Simulation summary

NiCo5Ge3 (P6_3/mcm, no. 193), at 2 gigapascals
functional: r2SCAN
D(E) averaged from about 0.4 eV below to about 0.4 eV above E_F: 0.755 states/eV per atom
spin polarization around the Fermi energy: -10.69 %
largest on-site spin moment: 1.372 Bohr magnetons

Hg2Pt2Ga (Immm, no. 71)
functional: PET-OMat-S (machine-learned potential)
average volume per atom: 19.5 A^3/atom

Ru3Ir (P3m1, no. 156), ε_biax = -1.2% in the (0001) plane
functional: r2SCAN
D(E) averaged from about 0.4 eV below to about 0.4 eV above E_F: 0.788 states/eV per atom
energy relative to the unstrained structure: 9.465 meV atom⁻¹
half-trace of the in-plane stress tensor (compression negative): -9.466 GPa

Sr2VNbO6 (C2/m, no. 12), ISPIN = 1
functional: vdW-DF
remark: doubtful
ΔE with respect to the FM-initialized state: 194.4 meV per V atom

YInIr2O7 (Imma)
functional: HSE06
E_f: -1.62 eV/atom

Ni4Cu3 (I4/mmm), +0.75% biaxial strain in the (001) plane
functional: r2SCAN
average volume per atom: 10.9 A^3/atom

HCdOF (Pmn2_1, no. 31)
functional: HSE06
a: 3.481 Å
b-axis length: 5.547 Å
cell parameter along the c axis: 4.860 Å
mass density: 5.253 g/cm^3
average distance from each atom to its closest neighbor: 1.491 Å

Mg3La3IrPd2 (P-62m)
functional: BLYP
D(E) averaged from about 0.2 eV below to about 0.2 eV above E_F: 0.714 states/eV per atom

Rb2SnH5F (I4mm, no. 107), +0.75% [100] uniaxial strain
functional: r2SCAN
onset of the high-absorption region (α ≥ 10/μm): 4.994 eV
reflectance at 589 nm: 7.282 %
real part of the complex refractive index at 589 nm: 1.739
imaginary refractive index (589 nm): 0.000
real part of the complex refractive index at 193 nm: 2.243
imaginary refractive index (193 nm): 0.806

MnAs2O6 (P-31m, no. 162), 120° spin spiral
functional: HSE06
magnetic moment per atom: 0.00 Bohr magnetons per atom

Cr3Si (Fm-3m, no. 225)
functional: optB86b-vdW
magnetic moment per atom: 0.22 Bohr magnetons per atom

ordered Sr0.5Ca0.5SnO3 (P4/mmm, no. 123), keeping the BaCaSn2O6 lattice
functional: r2SCAN
computed E_g^dir: 2.097 eV

Mn2Ag (I4/mmm)
functional: r2SCAN+rVV10
remark: not the ground state
D(E) averaged from about 0.2 eV below to about 0.2 eV above E_F: 0.837 states/eV per atom
Fermi velocity averaged over the Fermi surface: 3.668 10⁵ m/s
spin polarization around the Fermi energy: -61.14 %
largest on-site spin moment: 3.744 Bohr magnetons

Nb3W4Mo (P4/mmm)
functional: PET-OMat-S (machine-learned potential)
E_f: -0.03 eV/atom

Zr2Ru3Ni (R-3m, no. 166)
functional: PBEsol
average volume per atom: 15.4 A^3/atom

SrAuBi (P-6m2, no. 187)
functional: LDA
D(E) averaged from about 0.2 eV below to about 0.2 eV above E_F: 0.252 states/eV per atom
Fermi velocity averaged over the Fermi surface: 3.952 10⁵ m/s

GaS (Cmcm, no. 63)
functional: HSE06+D3(BJ)
computed E_g^dir: 2.647 eV
harmonic mean of the directional hole effective masses: 0.448 m_0
experimental value: GaS (P63/mmc): smallest direct gap = 3.05 eV

Sc2VAsO8 (I-4, no. 82)
functional: HSE06
computed E_g^dir: 4.355 eV

Mg6GeO8 (Fm-3m, no. 225), ε_biax = +0.8% in the (001) plane
functional: BLYP
electron effective mass m*: 0.38 m_0

K2ZnSnSe4 (I-42m, no. 121)
functional: HSE06
computed E_g^dir: 2.842 eV
harmonic mean of the directional hole effective masses: 0.800 m_0

GaAl4PAs4 (R3m)
functional: r2SCAN
electron effective mass m*: 0.34 m_0

Os2Au5Si (Pbam)
functional: MS0
D(E) averaged from about 0.4 eV below to about 0.4 eV above E_F: 0.594 states/eV per atom

Al3B3P4As2 (P3m1)
functional: PET-OMAD-S (machine-learned potential)
average volume per atom: 16.5 A^3/atom

Cu3AgO4 (Pmmm, no. 47)
functional: PBEsol
E_f: -0.47 eV/atom